First-principles data

1. Tl3SbS3 (space group R3m): r²SCAN directionally averaged hole effective mass (harmonic mean) 0.383 m_0; vs measured: hole mass = 0.196 m_e (light holes, 10 K, from exciton line shapes in wavelength-modulated reflection)
2. InGaAl2N4 (space group P-42m), -1.6% uniaxial strain along [001]: LDA directionally averaged hole effective mass (harmonic mean) 0.495 m_0
3. LiMg6CrO8 (space group P4/mmm): mBJ (remark: doubtful) directionally averaged hole effective mass (harmonic mean) 1.742 m_0
4. BaSrZr2O6 (space group Amm2), +3.6% equibiaxial strain in (001): GGA-PBEsol (remark: doubtful) directionally averaged hole effective mass (harmonic mean) 1.300 m_0, E_strain 32.01 meV atom⁻¹
5. P-gold(I) bromide, +2.4% (001) biaxial strain, out-of-plane dimension fixed: PBE+D3 directionally averaged hole effective mass (harmonic mean) 0.748 m_0, E_strain 6.654 meV atom⁻¹, direction-averaged in-plane stress σ_ip (positive for tension) 1.518 GPa
6. HgBe2S2Se (space group Imm2): GGA-PBEsol directionally averaged hole effective mass (harmonic mean) 0.710 m_0
7. PbMnCl2I2, two-dimensional (2D) nanosheet, biaxial strain ε_∥ = +4.8%: revPBE directionally averaged hole effective mass (harmonic mean) 2.191 m_0, maximum atom-resolved spin moment 4.351 μ_B
8. InAlSb2 (space group P3m1), under uniaxial strain of +1% in the [11-20] direction: GLLB-SC directionally averaged hole effective mass (harmonic mean) 0.130 m_0
9. In4Ga4P5As3 (space group Cm): GGA-PBE (remark: doubtful: the gap is so narrow that the bands may be inverted) directionally averaged hole effective mass (harmonic mean) 0.067 m_0
10. BiSbTe3, two-dimensional (2D) nanosheet: GGA-PBEsol directionally averaged hole effective mass (harmonic mean) 0.751 m_0
11. In2TeSe (space group P-6m2): r²SCAN+D3(BJ) directionally averaged hole effective mass (harmonic mean) 0.145 m_0
12. Zr3GeO8 (space group P-43m): revPBE (remark: doubtful) directionally averaged hole effective mass (harmonic mean) 2.819 m_0